{"compound": "Mg2SO", "space_group": "Cmmm", "system": "+5.4% shear strain between [010] and [100]", "method": "LDA", "energy relative to the unstrained cell [meV/atom]": 1.771, "shear stress [GPa]": 0.641}
{"compound": "Ag4SiGeSe2S4", "space_group": "Cm", "method": "r²SCAN", "mean distance from Se to its nearest neighbour [Å]": 2.397, "mean distance from S to its nearest neighbour [Å]": 2.131}
{"compound": "theta-Al2O3", "method": "r²SCAN", "mean distance from the Al site to its first shell of neighbours [Å]": 1.861}
{"compound": "Rb4AuBr2Cl", "space_group": "P2/m", "method": "PBEsol", "lowest optical phonon at the zone centre (negative if imaginary) [cm⁻¹]": 28.18, "mean electronic relative permittivity": 2.823, "long-wavelength refractive index (mean over directions)": 1.680}
{"compound": "Cu2CrGaO4", "space_group": "C2/m", "method": "AM05", "remark": "doubtful: it includes the strain energy of another functional's geometry", "formation energy [eV per atom]": -1.39}
{"compound": "Mg4SnSe2Te3", "space_group": "R3m", "system": "-2% biaxial strain in the (0001) plane", "method": "r²SCAN", "lowest optical phonon at the zone centre (negative if imaginary) [cm⁻¹]": 47.43}
{"compound": "VPt3", "space_group": "Pm-3m", "system": "-1% uniaxial strain along [111]", "method": "HSE06", "density of states within about 0.2 eV of the Fermi level [states/eV per atom]": 0.462, "spin polarisation near the Fermi level [%]": 50.27, "largest spin moment on one atom [μB]": 1.929, "energy relative to the unstrained cell [meV/atom]": 1.423, "uniaxial stress, positive in tension [GPa]": -3.365, "expt.": "unstrained VPt3 (phase not stated): ordered moment = 1 μB (for V, 1.7 K, atomically ordered)"}
{"compound": "ScRuRhGa", "space_group": "F-43m", "method": "TPSS", "calculated band gap [eV]": 0.00}
{"compound": "SbGa3Se4Te2", "space_group": "Cm", "method": "PET-MAD-S 1.6+D3(BJ) (machine-learned potential)", "lowest optical phonon at the zone centre (negative if imaginary) [cm⁻¹]": 27.12}
{"compound": "AlTe", "space_group": "R3m", "system": "at 1.5 GPa", "method": "TASK", "calculated smallest direct gap [eV]": 3.189}
{"compound": "CuPdAg4", "space_group": "Pmmm", "method": "r²SCAN", "remark": "doubtful", "density of states within about 0.2 eV of the Fermi level [states/eV per atom]": 0.243}
{"compound": "BeHgZn2S4", "space_group": "R3m", "method": "HSE06", "volume [Å³ per atom]": 19.8}
{"compound": "MoPtAl2", "space_group": "P4/mmm", "method": "HISS", "calculated band gap [eV]": 0.00}
{"compound": "InGaSTe", "space_group": "P-3m1", "system": "-1.5% biaxial strain in the (0001) plane", "method": "PBEsol+D3", "volume [Å³ per atom]": 26.1}
{"compound": "HgTlGaSnBr4", "space_group": "Cm", "method": "PBEsol", "elastic Debye temperature [K]": 118.9}
{"compound": "Si5C2Ge3", "space_group": "R3m", "method": "r²SCAN", "remark": "without LO-TO splitting", "highest zone-center phonon [cm⁻¹]": 745}
{"compound": "CsInCl3", "space_group": "R-3", "method": "PBEsol", "volume [Å³ per atom]": 32.2}
{"compound": "rutile GeO2", "system": "+2% biaxial strain in the (110) plane", "method": "PBEsol", "calculated band gap [eV]": 1.08, "expt.": "unstrained GeO2 (rutile, P42/mnm): band gap = 4.68 eV (10 K, optical absorption)"}
{"compound": "Na2HgCl4", "space_group": "Cmmm", "method": "PBEsol", "volume [Å³ per atom]": 25.2}
{"compound": "W4Ru3", "space_group": "R3m", "system": "on the lattice of W4Mo3", "method": "HSE06", "density of states within about 0.2 eV of the Fermi level [states/eV per atom]": 0.525}
{"compound": "HgGaSbTe", "space_group": "R3m", "method": "PBEsol", "bulk modulus [GPa]": 46}
{"compound": "LaPt2Mg2", "space_group": "P4/mmm", "method": "PBEsol", "density of states within about 0.2 eV of the Fermi level [states/eV per atom]": 0.517, "Drude plasma energy (mean over directions) [eV]": 4.537, "Drude plasma energy (in the basal plane) [eV]": 4.806, "Drude plasma energy (along c) [eV]": 3.945, "resistivity times mean free path, ρλ (mean over directions) [10⁻¹⁶ Ω m²]": 13.97, "resistivity times mean free path, ρλ (in the basal plane) [10⁻¹⁶ Ω m²]": 12.55}
{"compound": "GaAl4AsSb4", "space_group": "R3m", "system": "+3% biaxial strain in the (0001) plane", "method": "HSE06", "volume [Å³ per atom]": 29.4}
{"compound": "ScTaO4", "space_group": "C2/m", "method": "SevenNet-l3i5 (machine-learned potential)", "bulk modulus [GPa]": 163}
{"compound": "BaHfV2O8", "space_group": "P-3m1", "method": "PBEsol", "bulk modulus [GPa]": 70}
{"compound": "VWGe4", "space_group": "C2/m", "method": "HSE12", "density of states within about 0.4 eV of the Fermi level [states/eV per atom]": 0.262}
{"compound": "LaYTa2O8", "space_group": "P2", "system": "+2.4% biaxial strain in the (001) plane", "method": "r²SCAN", "static dielectric constant": 23.0}
{"compound": "Al2B6N5P3", "space_group": "P3m1", "method": "r²SCAN", "remark": "doubtful", "electron effective mass [electron masses]": 0.66}
{"compound": "Al6PAs2Sb3", "space_group": "P3m1", "system": "+0.75% biaxial strain in the (0001) plane", "method": "r²SCAN", "energy relative to the unstrained cell [meV/atom]": 1.304, "mean in-plane stress, positive in tension [GPa]": 1.078}
{"compound": "Sc4Cu3Ag", "space_group": "Im-3m", "method": "PET-OMAD-S (machine-learned potential)", "volume [Å³ per atom]": 17.3}
{"compound": "SrAl2Bi2", "space_group": "P63/mmc", "method": "PET-OMAD-S (machine-learned potential)", "bulk modulus [GPa]": 38}
{"compound": "SrPb3S4", "space_group": "R-3m", "method": "r²SCAN", "remark": "without LO-TO splitting", "highest zone-center phonon [cm⁻¹]": 250}